formula	symmetry	system	measured	functional	remark	result
tetragonal Fe2Pt5Ni3	P4/mmm	point defect Cu_Ni (site 1 of 2), dopant: Cu, 16.7%	-	r²SCAN+rVV10	-	density of electronic states g(E) within roughly 0.4 eV on either side of the Fermi level 0.854 states/eV per atom; spin polarization near the Fermi level -57.85 %; net magnetic moment of the simulation cell (spin only) 20.81 μB; largest local magnetic moment (spin contribution) 3.296 μB
tetragonal Ca2Zn7Al	P-4m2	point defect Va_Ca^0, 30-atom simulation cell	-	r2SCAN	-	density of electronic states g(E) within roughly 0.4 eV on either side of the Fermi level 0.470 states/eV per atom
orthorhombic Bi2OS2	Ibam	point defect Sb_Bi, 1-in-12 replacement	undoped Bi2OS2 (tetragonal layered, CeOBiS2 type, P4/nmm): band gap 0.99 eV (powder, diffuse reflectance)	HSE06	doubtful: the cells may differ in a second way, such as a distortion that only some of them made, so their differences needn't come from the stated change	calculated largest eigenvalue gap in the neighborhood of the Fermi level 2.263 eV; calculated E_LUMO − E_HOMO 2.263 eV
tetragonal TiTaNbRu3	P4mm	point defect Ta_Ru^0 (next to 4 Nb, 5 Ru and 4 Ta), relative to the pure elements, supercell of 24 atoms	-	TM	doubtful: it includes the strain energy of another functional's geometry	formation energy 0.4 eV
monoclinic Zr4NbCN4	Cm	point defect C_i^0, 30-atom simulation cell	-	PBEsol	-	density of electronic states g(E) within roughly 0.4 eV on either side of the Fermi level 0.333 states/eV per atom
monoclinic AuAlS2	P2/c	(110) face, 6.3 Å thick	-	optPBE-vdW	-	calculated band gap 2.4 eV
monoclinic ZrTiNbN3	C2/c	(010) face, 9.3 Å thick	-	HSE12s	-	calculated band gap 0.0 eV
tetragonal PtPd4Cu4	I4/mmm	-	-	PBEsol	-	formation energy from the elements -0.1 eV atom⁻¹
monoclinic ZrTiTe4	P2/m	point defect Ru_Ti, 1-in-4 replacement	-	rev-vdW-DF2	-	density of electronic states g(E) within roughly 0.4 eV on either side of the Fermi level 0.425 states/eV per atom
BaZnIn3	I4mm	(100) surface, 7.1 Å film	-	PBEsol	doubtful	density of electronic states g(E) within roughly 0.2 eV on either side of the Fermi level 0.697 states/eV per atom
Sc2CuAuGa2	Pmc21	-	-	r2SCAN	-	formation energy from the elements -0.7 eV atom⁻¹
zircon-type LuVO4	I41/amd	Ni substituting for V, 1 in 6	undoped LuVO4 (I41/amd): band gap 3.76 eV (optical absorption)	PBE0	doubtful	calculated largest eigenvalue gap in the neighborhood of the Fermi level 0.891 eV
monoclinic Hf3VSe6Te2	Pm	atomically thin sheet, 1L nanosheet	-	rVV10	-	magnetization M 0.1 μ_B/atom
hexagonal Ta3W3SiGe2	P-6	-	-	AM05	doubtful: it includes the strain energy of another functional's geometry	formation energy from the elements -0.3 eV atom⁻¹
rhombohedral Hf2CSb	R-3m	point defect B_C, 1-in-7 replacement	-	r2SCAN	-	density of electronic states g(E) within roughly 0.4 eV on either side of the Fermi level 0.505 states/eV per atom
tetragonal K4InBr5	I4/m	-	-	SCAN+rVV10	-	directional harmonic mean hole mass ⟨1/m_h*⟩⁻¹ 0.831 mₑ
orthorhombic CoAl2TeO8	Cmmm	(100) face, 9.2 Å thick	-	HSE12s	doubtful	electron affinity 6.2 eV
tetragonal Ti5In4Al	P4/mmm	(101) face, 8.7 Å thick	-	LDA+SOC	-	density of electronic states g(E) within roughly 0.2 eV on either side of the Fermi level 1.182 states/eV per atom
HfRhCoGa	F-43m	(110) surface, 4.3 Å film	-	MACE-MPA-0 (machine-learned potential)	-	surface energy 1.6 J/m2
rhombohedral Cs4ZnAs2	R-3m	point defect Va_Zn^0, 28-atom simulation cell	-	B3LYP	doubtful	calculated largest eigenvalue gap in the neighborhood of the Fermi level 1.076 eV
hexagonal CoIn6Bi2	P-62m	(10-10) face, 6.9 Å thick	-	r2SCAN	-	average distance from each atom to its closest neighbor 2.812 Å; vertical distance between the film's topmost and bottommost nuclei 4.637 Å; shortest nearest-neighbor distance 2.699 Å
tetragonal MgAuCu2	P4/mmm	point defect Va_Mg^0, 32-atom simulation cell	-	AM05	-	density of electronic states g(E) within roughly 0.4 eV on either side of the Fermi level 0.304 states/eV per atom
hexagonal ZrSe2	P63mc	atomically thin sheet, 1L nanosheet	bulk ZrSe2 (P-3m1): smallest direct gap 1.61 eV	LDA (VWN)	-	calculated minimum direct band gap 1.048 eV
orthorhombic Sn2SeTe	Pmc21	-	-	PET-MAD-S 1.6 (machine-learned potential)	-	Hill-averaged shear modulus G_H 11.13 GPa; Hill-averaged Young's modulus 28.36 GPa; ν (Hill average) 0.274; v_L (polycrystal) 2.455 km s⁻¹; transverse elastic wave velocity in the polycrystal 1.370 km s⁻¹; Θ_D (elastic) 144.4 K